{"compound": "SnSi3O8", "space_group": "Cmmm, orthorhombic", "method": "HSE06@PBE", "theoretical min. direct gap [eV]": 5.502}
{"compound": "Ba2HfPbO6", "space_group": "P4/mmm, tetragonal", "system": "+3% biaxial strain in the (001) plane", "method": "PET-MAD-S 1.6+D3(BJ) (machine-learned potential)", "remark": "without LO-TO splitting", "ω_max(Γ) [cm⁻¹]": 748}
{"compound": "YNbO4", "space_group": "P-4m2, tetragonal", "method": "DFT (LDA)", "lowest ω_opt(Γ) (< 0 if imaginary) [cm⁻¹]": -194.3}
{"compound": "Na2YAgBr6", "space_group": "Fm-3m, cubic", "method": "PW91", "hole conductivity effective mass (directional harmonic mean) [m_0]": 0.650}
{"compound": "CdHgTe2", "space_group": "P3m1, trigonal", "system": "-1% uniaxial strain along [11-20]", "method": "PBEsol+D3", "strain energy per atom [meV atom⁻¹]": 0.397, "σ (uniaxial, tension positive) [GPa]": -0.385}
{"compound": "SnGeSi2O8", "space_group": "C2, monoclinic", "system": "-2.4% biaxial strain in the (100) plane", "method": "DFT-PBE", "average electron effective mass [m_0]": 0.61}
{"compound": "Sn2CSiO8", "space_group": "C2", "method": "PBEsol+D3(BJ)", "average electron effective mass [m_0]": 0.62}
{"compound": "half-Heusler MnAuSb", "method": "DFT-PBE", "remark": "not the ground state", "V/N [Å³ per atom]": 22.3, "observed": "volume = 21.58 Å³/atom (diffraction)"}
{"compound": "InGaN2", "space_group": "P3m1, trigonal", "method": "DFT-PBEsol", "lowest ω_opt(Γ) (< 0 if imaginary) [cm⁻¹]": 64.85}
{"compound": "MgZn3Se4", "space_group": "P3m1, trigonal", "method": "SevenNet-l3i5 (machine-learned potential)", "V/N [Å³ per atom]": 24.5}
{"compound": "Pd2Au2In3Sn", "space_group": "Amm2, orthorhombic", "system": "+2.4% uniaxial strain along [001]", "method": "DFT-PBEsol", "remark": "doubtful", "strain energy per atom [meV atom⁻¹]": 2.758}
{"compound": "Ni", "method": "DFT-PBEsol", "bulk modulus B_0 [GPa]": 227, "observed": "bulk modulus = 186 GPa (isothermal)"}
{"compound": "Nb3Ta3Al2", "space_group": "R32, rhombohedral", "system": "on the lattice of Nb3Mo3Al2", "method": "DFT (LDA)", "theoretical E_g [eV]": 0.00}
{"compound": "AuLi", "space_group": "P63/mmc, hexagonal", "system": "on the lattice of AuSn", "method": "DFT-PBEsol", "theoretical E_g [eV]": 0.00}
{"compound": "NbCl5", "space_group": "P21/c, monoclinic", "method": "r2SCAN+D3(BJ)-ATM", "V/N [Å³ per atom]": 29.6, "observed": "volume = 26.72 Å³/atom (diffraction)"}
{"compound": "YScNb2O8", "space_group": "P2, monoclinic", "system": "-0.75% biaxial strain in the (001) plane", "method": "DFT-PBEsol", "hole conductivity effective mass (directional harmonic mean) [m_0]": 1.957, "strain energy per atom [meV atom⁻¹]": 0.861, "average in-plane stress (tensile positive) [GPa]": -1.258}
{"compound": "zinc-blende CdTe", "space_group": "F-43m", "system": "+0.8% uniaxial strain along [001]", "method": "Stillinger-Weber (force field)", "strain energy per atom [meV atom⁻¹]": 0.222, "σ (uniaxial, tension positive) [GPa]": 0.259}
{"compound": "Li5Cl4Br", "space_group": "R-3m, rhombohedral", "method": "PET-OMat-S (machine-learned potential)", "bulk modulus B_0 [GPa]": 30}
{"compound": "Sr2Ca2Sb2O", "space_group": "Imm2, orthorhombic", "method": "DFT-PBE", "average electron effective mass [m_0]": 0.22}
{"compound": "Ge3Si", "space_group": "R3m, rhombohedral", "method": "DFT (LDA)", "remark": "doubtful: it includes the strain energy of another functional's geometry", "E_f [eV per atom]": 0.02}
{"compound": "Li2AgH3", "space_group": "C2/m", "method": "BLYP", "theoretical min. direct gap [eV]": 1.528}
{"compound": "Cr2MoO9", "space_group": "P4/mmm", "method": "DFT (r2SCAN)", "remark": "doubtful: it includes the strain energy of another functional's geometry", "E_f [eV per atom]": -1.42}
{"compound": "Bi2S3", "space_group": "R-3m, rhombohedral", "system": "-1.5% biaxial strain in the (0001) plane", "method": "r2SCAN+D3(BJ)", "lowest ω_opt(Γ) (< 0 if imaginary) [cm⁻¹]": 42.29}
{"compound": "CeFeIrP2", "space_group": "I-4m2, tetragonal", "method": "PET-OMat-S (machine-learned potential)", "lowest ω_opt(Γ) (< 0 if imaginary) [cm⁻¹]": 110.5}
{"compound": "SnGe", "space_group": "P3m1, trigonal", "system": "+1% biaxial strain in the (0001) plane", "method": "DFT (r2SCAN)", "strain energy per atom [meV atom⁻¹]": 1.843, "average in-plane stress (tensile positive) [GPa]": 1.147}
{"compound": "RuCoNi2", "space_group": "Cc", "method": "DFT-PBE", "total magnetic moment per atom [μB/atom]": 0.75}
{"compound": "WSnS4", "space_group": "P-3m1, trigonal", "method": "DFT (LDA)", "remark": "doubtful: it includes the strain energy of another functional's geometry", "E_f [eV per atom]": -0.52}
{"compound": "SrPd2Ga2", "space_group": "I4/mmm", "method": "DFT (LDA)", "remark": "doubtful: it relaxed to a cell whose proportions differ from the given one's by over 8%", "V/N [Å³ per atom]": 18.8}
{"compound": "ZrTi3Si3Ge", "space_group": "Pm, monoclinic", "method": "r2SCAN+rVV10", "density of states N(E) averaged over approximately E_F ± 0.2 eV [states/eV per atom]": 0.272}
{"compound": "SnGeO4", "space_group": "F-43m", "method": "DFT (LDA)", "E_f [eV per atom]": -1.55}
{"compound": "CoNiO2", "space_group": "R-3m", "system": "-3.6% biaxial strain in the (0001) plane", "method": "DFT-PBE", "out-of-plane strain ε_⊥ for the (0001) orientation [%]": 3.962}
{"compound": "Ti7Nb2", "space_group": "P-6m2, hexagonal", "system": "+1.6% uniaxial strain along [0001], other dimensions held", "method": "DFT-PBE", "average nearest-neighbor distance [Å]": 2.727, "shortest Ti–X distance (X in the first shell) [Å]": 2.676, "longest Ti–neighbour distance in the first coordination sphere [Å]": 3.040}